Computed values

Q: What does DFT-PBEsol give for Co₇Ag (space group Fmm2) ((001) biaxial strain, ε = +3%)?
A: The maximum distance from Ag to its first-shell neighbors is 2.629 Å and the lattice strain perpendicular to the (001) planes is -2.327 %.

Task: estimate the DFT (r2SCAN) result for Sc₃FeN (space group Pm-3m).
Answer: ρ 4.033 g/cm3, nearest-neighbor distance averaged over all atoms 2.374 Å, cell length a 4.385 Å and Fe-site bond length averaged over the 12 nearest neighbours 3.100 Å

Q: What does MACE-MPA-0+D3(BJ) (machine-learned potential) give for C₂H₂N₂O (space group Pnma) (at a pressure of 3 GPa)?
A: The cell volume per atom is 10.1 Å³/atom.

Task: estimate the DFT-PBEsol result for La₂FeAlO₆ (space group Fm-3m).
Answer: density of states within about 0.2 eV of the Fermi energy 0.481 states/eV per atom, spin polarization ratio near the Fermi energy -99.88 % and maximum site-projected spin moment 0.883 Bohr magnetons

Task: estimate the MACE-MPA-0 (machine-learned potential) result for Na₃VSe₄ (space group Immm).
Answer: cell volume per atom 39.7 Å³/atom

Task: estimate the hybrid DFT (HSE06) result for SrPbZrVO₆ (space group F-43m).
Answer: total magnetic moment per atom 0.10 μB per atom

Q: What does DFT (r2SCAN) give for MnZnF₄ (space group P-1) (remark: not the ground state)?
A: The bulk modulus K is 95 GPa.

Task: estimate the RPA@r2SCAN result for Nb₂V₃N₅ (space group P-6m2) (remark: doubtful: it includes the strain energy of another functional's geometry).
Answer: formation energy -1.13 eV per atom

Q: What does PET-OMat-S (machine-learned potential) give for Fe₂NiAl₃ (space group P4/mmm)?
A: The wavenumber of the lowest-lying optical phonon at the Brillouin zone centre (negative if imaginary) is 162.3 cm^-1.

Q: What does DFT (r2SCAN) give for Ca₂Co₂SiN (space group Immm) ((010) biaxial strain, ε = -1%)?
A: The cell volume per atom is 16.2 Å³/atom.

Q: What does MACE-MPA-0 (machine-learned potential) give for Sr₂NiAuAl₄ (space group Amm2) ((001) biaxial strain, ε = -1%)?
A: The strain energy is 2.181 meV/atom and the mean biaxial stress (tension positive) is -1.608 GPa.

Q: What does hybrid DFT (HSE06) give for Cu5Fe (space group Cmmm)?
A: The formation energy is 0.06 eV per atom.

Q: What does hybrid DFT (HSE06) give for PuRuB₄ (space group Cmmm) (ε_[010] = +2%, uniaxial) (remark: not the ground state)?
A: The calculated band gap is 0.00 eV.

Q: What does LAK give for FeAlSn (space group I4mm) ((001) biaxial strain, ε = +2.25%)?
A: The total magnetic moment per atom is 0.71 μB per atom.

Task: estimate the DFT-PBEsol result for Rb₂LiMnH₆ (space group P-3m1).
Answer: ρ 2.763 g/cm3, nearest-neighbor distance averaged over all atoms 1.948 Å, cell length a 5.835 Å, c 4.869 Å and Rb-site bond length averaged over the 18 nearest neighbours 3.236 Å

Q: What does r2SCAN+SOC give for Zr₃Ti₃Sn₂Si (space group P-62m)?
A: The cell volume per atom is 19.8 Å³/atom.

Q: What does r2SCAN+D3(BJ) give for C6H12Se2 (space group P-1)?
A: The calculated band gap is 1.94 eV.

Q: What does DFT (r2SCAN) give for MgIn₂Te₄ (space group I422) (at a pressure of 4 GPa)?
A: The reflectance R at λ = 589 nm is 41.15 %, the n(589 nm) is 4.236, the imaginary refractive index (589 nm) is 1.174, the n(193 nm) is 1.288 and the imaginary refractive index (193 nm) is 2.300.

Q: What does mBEEF give for Rb₂NaFeBr₆ (space group Fm-3m) (remark: not the ground state)?
A: The formation energy is -1.50 eV per atom.

Q: What does MS1 give for SrNbF₆ (space group Fm-3m)?
A: The cell volume per atom is 21.5 Å³/atom.

Q: What does DFT-PBEsol give for Hf₃Ru₄Zn (space group R-3m)?
A: The wavenumber of the lowest-lying optical phonon at the Brillouin zone centre (negative if imaginary) is 96.21 cm^-1.

Task: estimate the hybrid DFT (HSE06) result for Mg₃Hg₂SeTe₄ (space group R3m) (in the Cd₃Hg₂SeTe₄ lattice).
Answer: calculated minimum direct band gap 1.097 eV

Task: estimate the hybrid DFT (HSE06) result for ZrS2 (space group Pmmn) (remark: doubtful: it includes the strain energy of another functional's geometry).
Answer: formation energy -1.48 eV per atom
When ZrS2 (P-3m1) is measured, the formation enthalpy is -573 kJ/mol, or -1.98 eV/atom (powder, assessed value from the OECD NEA thermochemical review).

Task: estimate the DFT-PBEsol result for Rb₂NbSeCl₅ (space group I4mm).
Answer: formation energy -1.56 eV per atom